Simulation summary

1. CsO3Cl (space group Pmn21), (100) surface, 6.6 Å film: HSE06@PBE calculated smallest direct gap 6.717 eV
2. Sn2GeSe6 (space group C2/m), sheet, 1 layer: rev-vdW-DF2 calculated smallest direct gap 0.317 eV
3. zincblende AlAs(110) surface (space group #216), 16.2 Å thick film: HSE06@PBE calculated smallest direct gap 2.252 eV; vs experiment: bulk AlAs (F-43m): smallest direct gap 3.1 eV
4. vacancy-ordered double perovskite Cs2SnCl6(111) surface, 17.9 Å thick film: HSE06@PBE calculated smallest direct gap 4.101 eV; vs experiment: bulk Cs2SnCl6 (vacancy-ordered double perovskite, Fm-3m): band gap 3.9 eV
5. HfSnO4 (hafnium tin oxide) (space group #11), (100)-oriented surface, 11.3 Å thick film: HSE06@PBE calculated smallest direct gap 3.798 eV
6. InGaN2 (space group R-3m): DFT (LDA) calculated smallest direct gap 0.365 eV; vs experiment: In0.5Ga0.5N (alloy, wurtzite, P63mc): band gap 1.75 eV (film, 295 K, optical absorption)
7. CuP2 (copper phosphide) (space group #14): DFT (PBEsol) calculated smallest direct gap 0.818 eV
8. beta-InGaO3(100) surface, 19.1 Å thick film: HSE06@PBE (remark: doubtful: differences from other cells or methods may come from unequal k-meshes, smearings or other settings) calculated smallest direct gap 3.340 eV; vs experiment: bulk InGaO3 (β-Ga2O3 type, C2/m): band gap 3.3 eV (approximate)
9. Ga4TeSeS2 (space group #8): DFT (LDA) calculated smallest direct gap 0.857 eV
10. RbKGeF6 (space group P3m1), (11-20) surface, 11.7 Å film: HSE06@PBE calculated smallest direct gap 7.600 eV
11. alpha-CuInSe2(110) surface, 8.3 Å thick film: HSE06+D3(BJ)-ATM calculated smallest direct gap 1.448 eV; vs experiment: bulk CuInSe2 (chalcopyrite, I-42d): band gap 1.04 eV (300 K)
12. AlBN2(11-20) surface (space group #156), 8.6 Å thick film: PW91 calculated smallest direct gap 2.755 eV
13. zincblende Sn0.5Ge0.5(110) surface, 8.6 Å thick hydrogen-passivated film: DFT (LDA) calculated smallest direct gap 1.170 eV
14. InGa2Al2As5 (indium gallium aluminum arsenide) (space group #160), (11-20)-oriented surface, 8.2 Å thick film: HSE06+D3(BJ) calculated smallest direct gap 1.951 eV
15. GaAlO3 (gallium aluminum oxide) (space group #161), (11-20)-oriented surface, 4.9 Å thick film: HSE06@PBE calculated smallest direct gap 3.702 eV; vs experiment: GaAlO3 (alloy, R-3c): band gap 6.45 eV (film, XPS energy-loss onset)
16. brookite TiO2 (space group #61): DFT (PBE) calculated smallest direct gap 2.338 eV; vs experiment: band gap 3.2 eV (brookite, approximate)
17. Na2CdSnSe4 (sodium cadmium tin selenide) (space group #12), (010)-oriented surface, 6.0 Å thick film: DFT (PBEsol) calculated smallest direct gap 0.686 eV
18. NaLiGa2Te4 (sodium lithium gallium telluride) (space group #82), (100)-oriented surface, 13.5 Å thick film: HSE06@PBE calculated smallest direct gap 2.270 eV
19. ZnTe (space group P63mc): GLLB-SC calculated smallest direct gap 2.113 eV; vs experiment: ZnTe (F-43m): band gap 2.28 eV (298 K)
20. CsTlClI(110) surface (space group #99), 6.8 Å thick film: HSE06@PBE calculated smallest direct gap 4.001 eV
21. ordered Cd0.5Hg0.5S(110) surface (space group #31), 14.6 Å thick film: DFT (PBE) calculated smallest direct gap 0.835 eV
22. GaAlPSb(11-20) surface (space group #160), 8.2 Å thick film: DFT (PBEsol) calculated smallest direct gap 1.155 eV
23. YSc2InAlN5 (space group Imm2): hybrid DFT (HSE06) calculated smallest direct gap 2.063 eV
24. 6H-ZnS (space group P63mc), (10-10) surface, 7.8 Å film: DFT (r2SCAN) calculated smallest direct gap 1.424 eV; vs experiment: bulk ZnS (6H, P63mc): band gap 3.84 eV
25. ordered Ga0.25Al0.75N (space group #31): PBE0@PBE calculated smallest direct gap 5.396 eV; vs experiment: Ga0.25Al0.75N (alloy, P63mc): band gap 5.2 eV (film, doped, 295 K, photoluminescence)
26. Mg-Ti-Ni-Bi compound MgTiNi2Bi2 (space group #160), (11-20)-oriented surface, 4.3 Å thick film: DFT (PBE) calculated smallest direct gap 0.385 eV
27. layered hexagonal AlN (space group P63/mmc): HSE06@PBE calculated smallest direct gap 4.467 eV; vs experiment: AlN (F-43m): smallest direct gap 5.93 eV (film, spectroscopic ellipsometry)
28. ordered GaSe0.5S0.5 (space group #164), 2D sheet, 1L: HSE06@PBE calculated smallest direct gap 3.242 eV
29. GaP (gallium phosphide), slab cut parallel to the (110) plane, around 8 angstroms thick, outermost phosphorus swapped out for arsenic: hybrid DFT (HSE06) calculated smallest direct gap 2.276 eV
30. WTe2 (space group R3m), sheet, 3 layers: PBE0@PBE calculated smallest direct gap 2.052 eV
31. W2SSe2Te (space group #8): HSE06@PBE calculated smallest direct gap 1.639 eV
32. MgNb2O6 (space group P-421m), (100) surface, 9.5 Å film: HSE06@PBE calculated smallest direct gap 5.058 eV; vs experiment: bulk MgNb2O6 (Pbcn): optical gap 4.2 eV (single crystal, 15 K, optical absorption edge)